C7H5F2NO (P21): calculated and measured properties

Volume
- calculated, r²SCAN+D3(BJ)-ATM: 9.876 Å³/atom
- calculated, r²SCAN+rVV10: 9.6 Å³/atom
- calculated, r²SCAN+D3(BJ): 9.771 Å³/atom
- calculated, rVV10: 9.822 Å³/atom
- calculated, LDA: 9.068 Å³/atom
- experiment: 10.34 Å³/atom (123 K, diffraction)